Computed values

Formula  Symmetry  Case  Functional  Remark  Result  experimental value
WO3  Pbcm  Mo substituting for W, 1 in 8  LDA  -  calculated maximum gap around the Fermi energy 1.234 eV; calculated occupied-unoccupied gap 1.234 eV  undoped WO3 (phase not stated): band gap 2.8 eV (indirect, approximate)
SbTeI  C2/m  neutral antisite antimony on the iodine sublattice, 36-site supercell  HSE06+D3(BJ)  -  calculated maximum gap around the Fermi energy 0.801 eV; calculated occupied-unoccupied gap 0.801 eV  undoped SbTeI (phase not stated): optical gap 1.25 eV (along c, E parallel to c)
GaB2P2Sb  P3m1  neutral B interstitial, 24-atom cell  revPBE0  doubtful: a missing or small moment may come from starting with too little spin, or none  calculated maximum gap around the Fermi energy 0.406 eV; calculated occupied-unoccupied gap 0.000 eV; total magnetization of the cell 0.000 μB; largest on-site spin moment 0.000 μB  -
NiSe2V2O10  P-1  neutral O vacancy (site 5 of 5), 30-atom cell  HSE06  doubtful  calculated maximum gap around the Fermi energy 2.476 eV  -
chalcopyrite MgSiAs2  I-42d  Ca substituting for Mg, 1 in 16  HSE06  -  calculated maximum gap around the Fermi energy 1.836 eV; calculated occupied-unoccupied gap 1.836 eV  undoped MgSiAs2 (I-42d): band gap 1.83 eV
AuCoF6  -  nickel-for-cobalt substitution in a sheet, 1 out of 4  HSE06  -  calculated maximum gap around the Fermi energy 3.285 eV; calculated occupied-unoccupied gap 3.285 eV; largest on-site spin moment 3.137 μB  -
Hf2Pt2S3Se5  -  neutral missing selenium atom (site 3 of 3) in a sheet, 36-site supercell  HISS  -  calculated maximum gap around the Fermi energy 1.049 eV  -
wolframite-type ScNbO4  -  sodium-for-niobium substitution, 1 out of 4  r2SCAN+D3(BJ)-ATM  -  calculated maximum gap around the Fermi energy 2.426 eV; calculated occupied-unoccupied gap 0.460 eV  undoped ScNbO4 (monoclinic wolframite-type, P2/c): band gap 4.8 eV (powder, UV-vis diffuse reflectance)
ZrVO4  P2/c  -  N12  -  calculated maximum gap around the Fermi energy 1.648 eV; calculated occupied-unoccupied gap 0.000 eV  -
BeAg2SiTe4  I-4  -  HSEsol  -  calculated maximum gap around the Fermi energy 1.650 eV; calculated occupied-unoccupied gap 1.650 eV  -
Na3GaF6  R-3  neutral missing sodium atom (site 1 of 2), 30-site supercell  HSE06  -  calculated maximum gap around the Fermi energy 8.217 eV; calculated occupied-unoccupied gap 0.000 eV; total magnetization of the cell 1 μB; largest on-site spin moment 0.128 μB  -
Sr2SnO4  Cmce  sulfur-for-oxygen substitution (4-fold site), 1 out of 16  DD-r2SCANH  -  calculated maximum gap around the Fermi energy 4.864 eV; calculated occupied-unoccupied gap 4.864 eV  undoped Sr2SnO4 (Cmce): optical gap 4.6 eV (roughly, at an unstated temperature, by optical absorption)
TeO2  C2/c  selenium-for-tellurium substitution, 1 out of 8  MGGAC  -  calculated maximum gap around the Fermi energy 3.410 eV; calculated occupied-unoccupied gap 3.410 eV  undoped TeO2 (amorphous): optical gap 3.79 eV (UV optical absorption)
β-BiTaO4  -  -  DD-PBE0  -  calculated maximum gap around the Fermi energy 4.227 eV; calculated occupied-unoccupied gap 4.227 eV  band gap 3.06 eV (powder, UV-vis diffuse reflectance)
orthorhombic LaInO3  -  arsenic-for-oxygen substitution (3-fold site), 1 out of 24  EV93  -  calculated maximum gap around the Fermi energy 1.494 eV; calculated occupied-unoccupied gap 0.610 eV  -
YbCd2Sb2  P-3m1  -  r2SCANh  4f levels left out  calculated maximum gap around the Fermi energy 0.909 eV; calculated occupied-unoccupied gap 0.909 eV  -